First-principles data

rhombohedral AlInO3 (R3c), on the lattice of ScAlO3 | LAK | electron effective mass 0.33 m0
YBCO (YBa2Cu3O7), +0.5% biaxial strain in the (001) plane | DFT-r2SCAN | V/N 13.3 Å³ per atom [observed: unstrained YBa2Cu3O7 (Pmmm): volume = 13.24 Å³/atom (diffraction)]
orthorhombic EuIn2Nd2Tl3 (Cmcm) | PBE+U | V/N 29.4 Å³ per atom
LaBN2 (P-1), +1.5% biaxial strain in the (010) plane | DFT-PBEsol | unit cell dimension a 6.650 Å | b 6.815 Å | c-axis length 7.872 Å | ρ_calc 5.852 g/cm^3 | mean NN distance 1.711 Å | shortest bond length from La to its first coordination sphere 2.390 Å [observed: LaBN2 (P-1): a = 6.613, b = 6.87, c = 7.798 Å (diffraction, on the paper's own axes)]
orthorhombic HfO4Sn (Pmma), -3% biaxial strain in the (100) plane | PBEsol0 | calculated direct gap E_g,dir 5.764 eV
Th2BiPTe2 (P-4m2) | SevenNet-0 (machine-learned potential) | ΔH_f -1.01 eV/atom
trigonal SSeW (P-3m1), +2.4% uniaxial strain along [1-100], other dimensions held | PBE+D3(BJ) | mean NN distance 2.455 Å | shortest bond length from S to its first coordination sphere 2.416 Å | longest S–X distance (X = first-shell neighbor) 2.432 Å
InAlN2 (P-4m2) | HSE03 | calculated band gap E_g 2.06 eV [observed: Al0.5In0.5N (alloy, wurtzite, P63mc): optical gap = 2.56 eV (film, sputtered on sapphire, degenerate n-type 10^20-10^21 cm-3, Burstein-Moss shifted)]
Ba2ZrSnO6 (P4/mmm), -1.2% biaxial strain in the (110) plane | DFT-PBEsol | lowest optical phonon frequency at Γ (imaginary shown as negative) 87.05 cm^-1 | average electronic part of the relative permittivity 4.683 | directionally averaged long-wavelength refractive index 2.164
orthorhombic AlS4Ta (Cmmm), +2% uniaxial strain along [100], other dimensions held | DFT-PBEsol | density of states N(E) averaged over approximately E_F ± 0.2 eV 0.167 states/eV per atom | strain energy E_s 5.810 meV per atom | uniaxial stress (tension positive) 4.939 GPa
cubic Ca2O6SnZr (Fm-3m) | MACE-MPA-0 (machine-learned potential) | lowest optical phonon frequency at Γ (imaginary shown as negative) -229.6 cm^-1
In2AlPSb2 (Imm2) | PET-OMAD-S (machine-learned potential) | B_0 51 GPa